Crystal & Space group & Case & Functional & Remark & ω$_{max}$(Γ) [cm⁻¹] & observed \\
\hline
Mo1 Se2 & - & sheet, +0.5% uniaxial strain along the shortest lattice vector & PBEsol & without LO-TO splitting & 355 & - \\
ordered K$_{1.5}$Li$_{0.5}$O & Pn$\bar{3}$m & - & MACE-MPA-0 (machine-learned potential) & without LO-TO splitting & 318 & - \\
Nb1 Si4 Ti2 Zr1 & Pm & - & PET-OMat-S (machine-learned potential) & without LO-TO splitting & 430 & - \\
Be & P63/mmc & at 4 GPa & PBEsol & without LO-TO splitting & 728 & - \\
Al2 Bi1 La1 O6 & R32 & - & MACE-MPA-0 (machine-learned potential) & without LO-TO splitting & 706 & - \\
ordered Sc$_{0.75}$In$_{0.25}$N & Pmmm & - & PBE & without LO-TO splitting & 578 & - \\
Ba2 Nb1 O6 Zr1 & Fm$\bar{3}$m & - & SevenNet-l3i5 (machine-learned potential) & without LO-TO splitting & 708 & - \\
ordered Ge$_{0.25}$Si$_{0.75}$ & P$\bar{6}$m2 & - & Tersoff (force field) & without LO-TO splitting & 521 & Ge0.25Si0.75 (diamond-type random alloy, Fd-3m): highest zone-centre phonon 502 cm⁻¹ (film, 300 K, Raman scattering) \\
hexagonal close-packed Mg & - & ε_[11$\bar{2}$0] = +2.25%, uniaxial & EAM (force field) & without LO-TO splitting & 323 & unstrained Mg (hcp, P63/mmc): highest zone-centre phonon 7.23 THz (290 K, Γ3+ mode, from force-constant fit to measured phonon data) \\
AgAuClBr & P3m1 & - & PET-OMat-S (machine-learned potential) & without LO-TO splitting & 141 & - \\
Cd1 Pb1 S1 Se1 & P3m1 & - & PET-OMat-S (machine-learned potential) & without LO-TO splitting & 244 & - \\
ferroelectric LiNbO$_3$ & - & P = 3 GPa & PBEsol & without LO-TO splitting & 886 & LiNbO3 (R-3) at ambient pressure: highest zone-centre phonon 738 cm⁻¹ (powder, Raman scattering) \\
Hg2PbP2 & P-4m2 & - & PET-MAD-S 1.6 (machine-learned potential) & without LO-TO splitting & 198 & - \\
Sb2Se2Te & R-3m & +2% biaxial strain in the (0001) plane & PBE+D3 & without LO-TO splitting & 180 & - \\
Ca1 Ga1 Ge1 H1 & P3m1 & -1% (0001) biaxial strain & LDA & without LO-TO splitting & 1240 & - \\
ordered Si$_{0.125}$Ge$_{0.875}$ & Amm2 & under uniaxial strain of +2% in the [010] direction, other dimensions fixed & PBE & without LO-TO splitting & 362 & - \\
cubic inverse perovskite Ca$_3$SiO & - & - & PET-MAD-S 1.6 (machine-learned potential) & without LO-TO splitting & 355 & - \\
chalcopyrite AgGaS$_2$ & - & - & PET-OMat-S (machine-learned potential) & without LO-TO splitting & 333 & highest zone-centre phonon 368 cm⁻¹ (a transverse E mode) \\
Co1 Pd1 Si2 & P2$_1$/m & - & PET-OMat-S (machine-learned potential) & without LO-TO splitting & 399 & - \\
HgZnTe2 & P-4m2 & - & MACE-MPA-0 (machine-learned potential) & without LO-TO splitting & 149 & - \\
Ca2ZrSnO6 & P4/mmm & - & PBE & without LO-TO splitting & 789 & - \\
Al2 O6 Pb1 Zr1 & P4/mmm & - & SevenNet-0 (machine-learned potential) & without LO-TO splitting & 852 & - \\
Al4 Ni3 & C2/m & - & MEAM (force field) & doubtful: it relaxed to a cell whose proportions differ from the given one's by over 8%; without LO-TO splitting & 399 & - \\
ordered WS$_{0.5}$Se$_{1.5}$ & P3m1 & +0.75% (0001) biaxial strain & PBE+D3(BJ) & without LO-TO splitting & 409 & - \\
Sc1 Te1 & Fm$\bar{3}$m & - & PBEsol & without LO-TO splitting & 210 & - \\
TiO2 & P42/nmc & - & PBEsol & without LO-TO splitting & 674 & TiO2 (rutile, P42/mnm): highest zone-centre phonon 826 cm⁻¹ (Raman-active B2g mode) \\
O4 Ta1 Y1 & P$\bar{4}$m2 & - & r2SCAN & without LO-TO splitting & 677 & O4 Ta1 Y1 (M fergusonite (monoclinic)): highest zone-centre phonon 825 cm⁻¹ (Raman-active modes only, Raman spectroscopy) \\
Co7 Ge6 Ta4 & Im$\bar{3}$m & - & PBE & without LO-TO splitting & 297 & - \\
NiAs-type NiS & - & +2.4% (0001) biaxial strain & r2SCAN & without LO-TO splitting & 287 & unstrained NiS (R3m): highest zone-centre phonon 370 cm⁻¹ (Raman) \\
Ba1 O6 Pb1 Ti2 & Amm2 & - & MACE-MPA-0+D3(BJ) (machine-learned potential) & without LO-TO splitting & 682 & - \\
Ga1 Zr1 & P$\bar{6}$m2 & - & PET-MAD-S 1.6 (machine-learned potential) & without LO-TO splitting & 248 & - \\
Fe1 Sb2 & Pnnm & - & PBEsol & without LO-TO splitting & 291 & highest zone-centre phonon 269 cm⁻¹ (orthorhombic Pnnm, single crystal, 295 K, polarized infrared reflectance) \\